DFT results

When rhombohedral LaGaTe2 (R-3m) is calculated with r²SCAN+rVV10, the volume per atom is 33.9 Å^3/atom.

When neutral V_Ni in half-Heusler HfNiSn (F-43m) is calculated with r2SCAN, the change in net magnetic moment per vacancy is 0.00 μ_B.

We ran HSE06 on Mg3MnTe4 (P-4m2) and found that its calculated direct band gap is 3.28 eV.

When the (1 1 0) facet of orthorhombic PtAg2Se (Cmcm) is calculated with RPBE, the surface energy is 0.26 J/m^2.

We ran a search for surface states (r²SCAN) on monoclinic Ag2HgSiSeS3 (Cm) (remark: may differ on a face or cut of like energy) and found that its calculated extension of empty surface states into the gap from the conduction band edge is 0.00 eV, its calculated in-gap extent of occupied surface states above the bulk VBM is 0.01 eV and its calculated part of the energy gap Eg taken up by surface states is 0.01 eV.

When Co8Sn (I4/mmm) is calculated with r2SCAN, the B0 is 181 GPa.

When pyrochlore Lu2Mn2O7 is calculated with HSE06, the net magnetic moment μ is 0.55 Bohr magnetons per atom. When it is measured, the saturation moment per atom is 0.4727 μB (powder, 5 K, magnetization versus field).

When the (100) surface of HgZn7Te8O32 (C2) is calculated with r2SCAN, the surface energy is 1.40 J/m^2.

We ran r2SCAN on triclinic Ag8V7TcF48 (P-1) and found that its B0 is 17 GPa.

When neutral V_N in rhombohedral La3N2 (R-3m) (in the nitrogen-rich limit) is calculated with r2SCAN, the E_f is 3.54 eV.

When the (0 0 1) facet of tetragonal ZnNi2O4 (I41/a) is calculated with r2SCAN, the surface energy is 1.31 J/m^2.

When LaPd5 (P6/mmm) is calculated with r2SCAN, the D_calc is 10.08 g cm⁻³, the energy relative to the most stable decomposition products is -36 meV/atom, the energy of cohesion is 4.67 eV/atom and the DOS at the Fermi level is 0.99 per eV per atom.